First-principles data

According to PBE+D3(BJ), the point defect Sb_Si in silica in No. 140 (1 in 8) has a net μ_spin per cell of 1 Bohr magnetons and a maximum local spin moment of 0.254 Bohr magnetons.
At the PBEsol level, AgRu3(110) in No. 123 (7.6 Å film) shows a vacuum work function of 4.83 eV.
At the PBEsol level, IrZr2(101) in No. 140 (8.5 Å film) shows a theoretical VBM–CBM gap of 0.00 eV. Measurements on bulk IrZr2 (I4/mcm) find a band gap of 0 eV (a metal, no gap).
At the PBE level, titanium dioxide(001) in No. 62 (9.0 Å film) shows a VBM depth below vacuum of 6.63 eV. In the lab, TiO2 (P42/mnm) shows an ionisation energy of 7.57 eV (single crystal, (001) face, UPS work function plus XPS valence-band edge).
According to HSE06@PBE, Al2GaNP2(100) in No. 119 (5.5 Å film) has a VBM depth below vacuum of 5.37 eV.
At the TASK level, the point defect Pb_Al (site 1 of 2) in Al2TiYO6 in No. 146 (25% Pb) shows a net μ_spin per cell of 1 Bohr magnetons.
According to LDA, a sheet of α-GeSe in Pnma (2 layers) has a CBM depth below vacuum of 3.76 eV. When GeSe (Pnma) is measured, the electron affinity is 4.27 eV (ionisation energy less the band gap).
According to PBE, chalcopyrite magnesium silicon phosphide(110) in No. 122 (16.2 Å film) has a surface energy σ of 0.78 J/m².
At the vdW-DF-C09 level, niobium diselenide in No. 194 shows a density of states within about 0.4 eV of the Fermi energy of 0.605 states/eV per atom.
According to PBEsol, the (010) surface of TaNbO5 in P21/m (9.6 Å film) has a CBM depth below vacuum of 4.09 eV.
At the PET-OMat-S (machine-learned potential) level, the point defect V_Mo^{×} (site 1 of 2) in MoSi2C3 in No. 156 (48-atom cell, from the pure elements) shows an energy of formation of 2.52 eV.
At the HSE06 level, substitutional vanadium on the silicon site (site 2 of 2) in ZrHfSi2O8 in No. 8 (12.5% V) shows a theoretical E_LUMO − E_HOMO of 3.398 eV, a net μ_spin per cell of 1 Bohr magnetons and a maximum local spin moment of 0.980 Bohr magnetons.
At the WC level, NiNbSi(110) in No. 216 (4.0 Å film) shows a theoretical VBM–CBM gap of 0.00 eV.
According to optB86b-vdW, the (0001) surface of Y2O3 in R-3c (5.1 Å film) has a theoretical VBM–CBM gap of 1.76 eV. In the lab, bulk Y2O3 (cubic, Ia-3) shows a band gap of 5.6 eV.
At the r2SCAN level, the point defect B_i^{×} in B19′ TiNi (under -1.5% of biaxial strain in the (010) plane, 24-atom cell, Ti-rich) (remark: doubtful: it includes the strain energy of another functional's geometry) shows an energy of formation of -0.17 eV.
At the PBE level, FeCo(010) in No. 67 (8.1 Å film) shows a density of states within about 0.2 eV of the Fermi energy of 1.102 states/eV per atom, a DOS spin polarization near E_F of -70.74 % and a maximum local spin moment of 2.730 Bohr magnetons.
At the PBE level, Si4SnGe3 in P-43m shows a crystallographic density D_x of 3.982 g cm⁻³, a mean nearest-neighbour distance of 2.464 Å, a length of lattice vector a of 5.721 Å, an avg. distance from Ge to its 4 NNs of 2.450 Å and an avg. distance from Sn to its 4 NNs of 2.564 Å.
According to PBE, α-tantalum hemicarbide(11-20) in No. 164 (4.6 Å film) (remark: doubtful: it includes the strain energy of another functional's geometry) has a surface energy σ of 3.47 J/m².
At the EAM (force field) level, TiAl3-type Pd3Ta shows a volume of 15.7 Å3/atom. In experiments on it, the volume is 15.01 Å³/atom (diffraction).
According to PBE+D3(BJ), a two-dimensional structure of Sb4SSeTe4 in No. 6 (2 layers) (remark: doubtful) has a CBM depth below vacuum of 5.09 eV.
At the PBE0@PBE level, Pb2SSe(110) in No. 123 (6.0 Å film) shows a CBM depth below vacuum of 2.43 eV.
At the PBEsol level, orthorhombic zinc silicon nitride(100) (5.2 Å film) shows a CBM depth below vacuum of 3.32 eV.
At the PBEsol level, the point defect V_Zn^{×} (site 6 of 6) in Zn6S5Se in No. 156 (36-atom cell) shows a mean radial shift ⟨Δr⟩ of the defect's first neighbours (negative if inward) of -0.065 Å and a largest displacement magnitude among host-lattice atoms of 0.111 Å.
At the SevenNet-l3i5 (machine-learned potential) level, Cd6Te3SSe2 in No. 8 shows an arithmetic mean of the Voigt and Reuss shear moduli of 12.53 GPa, an E_Hill of 33.92 GPa, a frequency of the highest optical mode at Γ in the computed cell of 234.1 1/cm, a mixing energy relative to Cd3S2Se and Cd3Te2Se in the Cm structure of 8.037 meV/atom, a Poisson's ratio ν_H in the Hill approximation of 0.354 and an aggregate compressional wave velocity V_P of 3.222 km s⁻¹.